{"formula": "PbSiAsSb", "sg": "R3m", "xc": "DFT-PBE", "calculated minimum vertical band gap [eV]": 0.765}
{"formula": "diaspore (HAlO2)", "sg": "Pnma", "case": "(110) slab, 6.9 Å thick film", "xc": "DFT-HSE06", "calculated minimum vertical band gap [eV]": 5.091}
{"formula": "In3P2Sb(11-20) surface", "sg": "P3m1", "case": "4.3 Å thick film", "xc": "DFT-HSE06", "calculated minimum vertical band gap [eV]": 2.406}
{"formula": "Zn5S2Se2Te(100) surface", "sg": "I-4m2", "case": "8.1 Å thick film", "xc": "PBE+D3(BJ)", "calculated minimum vertical band gap [eV]": 1.487}
{"formula": "PbSi5C6", "sg": "P31m", "case": "(10-10) surface, 14.4 Å film", "xc": "HSE06@PBE", "calculated minimum vertical band gap [eV]": 2.782}
{"formula": "Ga3Al2P5(11-20) surface", "sg": "R3m", "case": "3.9 Å thick film", "xc": "DFT-PBEsol", "calculated minimum vertical band gap [eV]": 2.077}
{"formula": "TiSnS4", "case": "(110)-oriented slab, film thickness ~8 Å, plane indexed on the ordered lattice, Te replacing the outermost S atoms", "xc": "DFT-r2SCAN", "calculated minimum vertical band gap [eV]": 0.268}
{"formula": "Cd5Se2Te3", "sg": "Cm", "case": "(010) surface, 4.6 Å film", "xc": "DFT-HSE06", "calculated minimum vertical band gap [eV]": 2.705}
{"formula": "Sn2GeSeTe2", "sg": "P3m1", "case": "(11-20) surface, 8.5 Å film", "xc": "PW91", "calculated minimum vertical band gap [eV]": 0.927}
{"formula": "wurtzite AlP", "sg": "P63mc", "xc": "AM05", "calculated minimum vertical band gap [eV]": 2.251, "lab value": "AlP (cubic, F-43m): smallest direct gap 3.6 eV (4.2 K, at Γ point)"}
{"formula": "GaBAsSb(11-20) surface", "sg": "R3m", "case": "3.8 Å thick film", "xc": "PBE+D3", "calculated minimum vertical band gap [eV]": 1.331}
{"formula": "TiGeO4(001) surface", "sg": "P-421m", "case": "11.8 Å thick film", "xc": "DFT-r2SCAN", "calculated minimum vertical band gap [eV]": 2.060}
{"formula": "InAl2SbAs2(100) surface", "sg": "Imm2", "case": "10.5 Å thick film", "xc": "r²SCAN+rVV10", "calculated minimum vertical band gap [eV]": 1.193}
{"formula": "GaAl3O6", "sg": "R-3", "case": "(11-20) surface, 9.8 Å film", "xc": "r²SCAN+D3(BJ)", "calculated minimum vertical band gap [eV]": 4.281, "lab value": "GaAl3O6 (alloy, R-3c): band gap 7.88 eV (film, XPS energy-loss onset)"}
{"formula": "In3GaP4", "sg": "Cm", "case": "(010) surface, 10.2 Å film", "xc": "r²SCAN+rVV10", "calculated minimum vertical band gap [eV]": 1.572, "lab value": "In0.75Ga0.25P (P63mc): band gap 1.6 eV (nanostructure, 10 K, photoluminescence assigned to band-to-band emission)"}
{"formula": "Pb2SSe(11-20) surface", "sg": "P3m1", "case": "7.6 Å thick film", "xc": "HSE06@PBE", "calculated minimum vertical band gap [eV]": 2.294, "lab value": "bulk PbS0.5Se0.5 (alloy, Fm-3m): band gap 0.33 eV (300 K)"}
{"formula": "PbSnSTe(100) surface", "sg": "Pmmn", "case": "8.7 Å thick film", "xc": "DFT-HSE06", "calculated minimum vertical band gap [eV]": 1.008}
{"formula": "WMo3O12", "sg": "Cm", "case": "nanosheet, number of layers: 2", "xc": "DFT (LDA)", "calculated minimum vertical band gap [eV]": 1.744}
{"formula": "rock-salt lead telluride(001) surface", "sg": "Fm-3m", "case": "9.7 Å thick film", "xc": "DFT-r2SCAN", "calculated minimum vertical band gap [eV]": 1.011, "lab value": "bulk PbTe (rocksalt, Fm-3m): smallest direct gap 0.32 eV (300 K)"}
{"formula": "wurtzite mercury telluride(10-10) surface", "case": "8.0 Å thick film", "xc": "DFT-HSE06", "calculated minimum vertical band gap [eV]": 1.307, "lab value": "bulk HgTe (F-43m): band gap 0.0 eV (300 K)"}
{"formula": "GaB3N3As", "sg": "Cm", "xc": "DFT-r2SCAN", "calculated minimum vertical band gap [eV]": 0.704}
{"formula": "2H-tin disulfide", "sg": "P-3m1", "case": "nanosheet, number of layers: 4", "xc": "HSE06@PBE", "calculated minimum vertical band gap [eV]": 2.505, "lab value": "bulk SnS2 (CdI2 type, P-3m1): smallest direct gap 2.88 eV (single crystal, forbidden direct transitions, optical absorption)"}
{"formula": "Mg2ZnO3(001) surface", "sg": "Immm", "case": "9.1 Å thick film", "xc": "PBEsol0", "calculated minimum vertical band gap [eV]": 3.508}
{"formula": "chalcopyrite AgGaS2", "sg": "I-42d", "case": "(110) surface, 10.0 Å film", "xc": "PBE0@PBE", "calculated minimum vertical band gap [eV]": 3.596, "lab value": "bulk AgGaS2 (I-42d): band gap 2.7 eV (300 K, thermal gap)"}
{"formula": "3R-MoSSe", "sg": "R3m", "xc": "HSE06@PBE", "calculated minimum vertical band gap [eV]": 2.143}
{"formula": "boron arsenide", "sg": "P-6m2", "case": "nanosheet, thickness 1 layer", "xc": "HSE06@PBE", "calculated minimum vertical band gap [eV]": 1.192, "lab value": "bulk BAs (zinc blende, F-43m): smallest direct gap 4.12 eV (300 K, spectroscopic ellipsometry)"}
{"formula": "Y2TeO6", "sg": "R-3", "case": "(10-11) surface, 19.5 Å film", "xc": "DFT-PBE", "calculated minimum vertical band gap [eV]": 2.859}
{"formula": "SrPbZrTiO6(100) surface", "sg": "I-4", "case": "11.4 Å thick film", "xc": "DFT-HSE06", "calculated minimum vertical band gap [eV]": 3.889}
{"formula": "LiBSe2(11-20) surface", "sg": "P3m1", "case": "7.0 Å thick film", "xc": "HSE06@PBE", "calculated minimum vertical band gap [eV]": 2.428}
{"formula": "zirconia", "sg": "P42/nmc", "xc": "DFT-HSE06", "calculated minimum vertical band gap [eV]": 5.796, "lab value": "ZrO2 (tetragonal, P42/nmc): smallest direct gap 5.87 eV (film, nanostructure, 5 nm layers in Al2O3 nanolaminate, Al2O3 absorption subtracted, optical transmission and reflection)"}
{"formula": "ferroelectric LiNbO3", "sg": "R3c", "case": "(11-20) surface, 5.1 Å film", "xc": "DFT (LDA)", "calculated minimum vertical band gap [eV]": 3.558, "lab value": "bulk LiNbO3 (R3c): smallest direct gap 3.9 eV (single crystal, 298 K, direct transition)"}
{"formula": "silver gallium oxide(110) surface", "sg": "I-42d", "case": "5.4 Å thick film", "xc": "DFT-PBEsol", "calculated minimum vertical band gap [eV]": 1.090, "lab value": "bulk AgGaO2 (β, Pna21): band gap 2.1 eV"}